First-principles data

We ran PET-MAD-S 1.6 (machine-learned potential) on CsCdYF6 [P312] (remark: without LO-TO splitting) and found that its top zone-centre optical mode is 451 cm⁻¹.
When W₂RuPt [P4/mmm] is calculated with PET-OMAD-S (machine-learned potential), the G_VRH is 162.4 GPa, the Young's modulus E in the Hill approximation is 413.7 GPa, the C11 is 437.5 GPa, the C12 is 268.8 GPa, the C13 is 205.6 GPa and the C33 is 512.2 GPa.
When Nb₅VMo₂ [C2] (under uniaxial strain of -1.5% in the [100] direction) is calculated with PET-OMat-S (machine-learned potential), the lowest optical-branch frequency at the BZ center (negative for an imaginary mode) is 144.9 cm⁻¹.
We ran HSE06 on SnPbSeTe [P6₃mc] and found that its calculated band gap E_g is 0.87 eV.
When In₂S₂Te [I4₁md] is calculated with r2SCAN, the unit-cell parameter a is 7.625 angstrom, the lattice parameter c is 11.08 angstrom, the crystal density is 4.343 g/cm^3, the average nearest-neighbor distance is 2.533 angstrom and the average distance between Te and its 2 nearest neighbours is 2.734 angstrom.
We ran LDA on Cu₇In [Fm-3m] and found that its enthalpy of formation is 0.04 eV per atom.
We ran HSE06+D3 on rhombohedral S [R-3] (remark: without LO-TO splitting) and found that its top zone-centre optical mode is 498 cm⁻¹. When it is measured, the highest zone-centre phonon is 471 cm⁻¹ (183 K, Raman).
When ordered MgSe₀.₅Te₀.₅ [R-3m] (at 1 gigapascals) is calculated with PBEsol, the lowest optical-branch frequency at the BZ center (negative for an imaginary mode) is 83.28 cm⁻¹.